Calculated properties

DFT-r2SCAN gives ScPt4Cd [F-43m] a volume per atom of 17.4 Å^3/atom. DFT-r2SCAN predicts that GdRh2GeSi [P4/nmm] has a volume per atom of 17.0 Å^3/atom. DFT-r2SCAN predicts that La2Co15Al2 [R-3m] has a volume per atom of 13.4 Å^3/atom. r2SCAN0 gives AlBO3 [C2/c] a volume per atom of 7.5 Å^3/atom. Experiment gives AlBO3 (R-3c) a volume of 7.91 Å³/atom (diffraction). DFT-r2SCAN predicts that Na6HgO3 [R-3m] has a volume per atom of 16.3 Å^3/atom. DFT-PBE predicts that KSnAs [P63mc] has a volume per atom of 33.0 Å^3/atom. Experimentally, it has a volume of 31.13 Å³/atom (diffraction). r2SCAN+rVV10 predicts that Rb2MgSiS4 [F222] has a volume per atom of 28.0 Å^3/atom. DFT-r2SCAN predicts that Rh2MnAl [Fm-3m] has a volume per atom of 13.6 Å^3/atom. DFT-PBEsol predicts that CuO [P42/mmc] has a volume per atom of 10.7 Å^3/atom. Experiment gives CuO (C2/c) a volume of 9.85 Å³/atom (diffraction). r2SCAN+rVV10 predicts that K2PtTe2 [Immm] has a volume per atom of 31.8 Å^3/atom. DFT-r2SCAN gives Y4Rh4Si7 [Imm2] a volume per atom of 18.0 Å^3/atom. DFT-HSE06 gives Ba3SrTa2O9 [P-3m1] a volume per atom of 15.6 Å^3/atom. As measured, Ba3SrTa2O9 (P63/mmc) has a volume of 16.34 Å³/atom (diffraction). DFT-r2SCAN predicts that TbHg3 [Pm-3m] has a volume per atom of 23.9 Å^3/atom. DFT-r2SCAN predicts that Gd2WO6 [Ccce] has a volume per atom of 13.4 Å^3/atom. DFT-r2SCAN gives Lu3Pd2PtP3 [Amm2] a volume per atom of 17.1 Å^3/atom. DFT-r2SCAN predicts that CdSn2 [P6/mmm] has a volume per atom of 26.6 Å^3/atom. DFT-r2SCAN gives FrRbHfF6 [F-43m] a volume per atom of 21.4 Å^3/atom. DFT-r2SCAN gives Ba2Ir4B [F-43m] (non-spin-polarized) a volume per atom of 20.7 Å^3/atom. r2SCAN+rVV10 predicts that epsilon-FeO(OH) has a volume per atom of 8.2 Å^3/atom. Experimentally, it has a volume of 8.19 Å³/atom (diffraction). HSEsol gives BaZnSn2Se6 [P1] a volume per atom of 28.5 Å^3/atom. r2SCAN+rVV10 predicts that (PH4)(PF3)2(PO2F2) [P2] has a volume per atom of 15.0 Å^3/atom. DFT-r2SCAN gives GdAgPb6 [Fm-3m] a volume per atom of 28.5 Å^3/atom. DFT-r2SCAN predicts that B2 CoAl [Pm-3m] has a volume per atom of 11.4 Å^3/atom. r2SCAN+rVV10 predicts that LiLa2SbN4 [P21/m] has a volume per atom of 14.9 Å^3/atom. DFT-r2SCAN gives RbPt3B2 [P6/mmm] a volume per atom of 15.1 Å^3/atom. r2SCAN+U gives RbNiFeF6 [Pmmm] a volume per atom of 14.1 Å^3/atom. DFT-r2SCAN gives CrAu4 [I4/m] a volume per atom of 17.1 Å^3/atom. DFT-r2SCAN gives Y2Bi [I4/mmm] (non-spin-polarized) a volume per atom of 29.5 Å^3/atom. DFT-r2SCAN gives AgFeO(SO4) [C2/c] a volume per atom of 11.9 Å^3/atom. DFT-PBE gives LiCuAl2 [Fm-3m] a volume per atom of 13.8 Å^3/atom. DFT-r2SCAN predicts that K2MnSnP [P-42m] has a volume per atom of 28.5 Å^3/atom. DFT-PBE gives B1 BaTe a volume per atom of 44.1 Å^3/atom. As measured, BaTe (Fm-3m) has a volume of 42.62 Å³/atom (diffraction).